{"formula": "TiAl2", "sg": "Cmmm", "xc": "DFT (PBEsol)", "density of states within about 0.4 eV of the Fermi level [states/eV per atom]": 0.482}
{"formula": "PtSi2", "sg": "Fm-3m", "xc": "DFT (PBEsol)", "volume [Å³/atom]": 16}
{"formula": "A15 Mo3Sn", "xc": "HSE06 hybrid DFT", "theoretical band gap [eV]": 0.0}
{"formula": "LaTaFeSn2", "sg": "Cmme", "case": "1 + 1 superlattice", "xc": "r2SCAN meta-GGA", "density of states within about 0.4 eV of the Fermi level [states/eV per atom]": 0.550, "spin polarisation near the Fermi level [%]": 2.38, "largest spin moment on one atom [μB]": 2.958}
{"formula": "Ta2CSeTe", "case": "sheet, two layers, parallel, Te over Ta", "xc": "HSE06+D3(BJ)", "density of states within about 0.2 eV of the Fermi level [states/eV per atom]": 0.167}
{"formula": "Hf2AuIn", "sg": "I4/mmm", "xc": "SOGGA", "density of states within about 0.4 eV of the Fermi level [states/eV per atom]": 0.827}
{"formula": "PdCd2Cu2Au2", "sg": "Pmm2", "case": "superlattice with 1/1 periodicity", "xc": "r2SCAN meta-GGA", "theoretical band gap [eV]": 0.0}
{"formula": "TaAs", "sg": "Pnma", "xc": "r2SCAN meta-GGA", "formation energy [eV/atom]": -0.6}
{"formula": "HfCoB3", "sg": "Cmcm", "xc": "PBEsol+DMFT", "largest lasting moment of a d shell in the paramagnet [μB]": 0.073, "largest instantaneous moment of a d shell [μB]": 1.440, "mass enhancement of the quasiparticles": 1.218}
{"formula": "KO", "sg": "Cmce", "xc": "r2SCAN meta-GGA", "volume [Å³/atom]": 19, "lab value": "volume 19.10 Å³/atom (diffraction)"}
{"formula": "Mn4Fe", "sg": "I4/m", "xc": "SevenNet-l3i5 (machine-learned potential)", "remark": "doubtful: it relaxed to a cell whose proportions differ from the given one's by over 8%", "elastic constant C11 [GPa]": 336.9, "elastic constant C12 [GPa]": 85.29, "elastic constant C13 [GPa]": 203.7, "elastic constant C33 [GPa]": 313.8, "elastic constant C44 [GPa]": 168.8, "highest zone-centre vibration of the computed cell [cm⁻¹]": 269.2}
{"formula": "FeCo2Ni2", "sg": "P4/n", "case": "2 + 2 superlattice", "xc": "r2SCAN meta-GGA", "magnetic moment [μB/atom]": 1.5}